Computed values

DFT (LDA) gives the (110) face of zincblende mercury telluride (d_slab = 9.4 Å) a calculated E_g of 0.51 eV. In experiments on bulk HgTe (F-43m), the band gap is 0 eV (a semimetal, at an unstated temperature).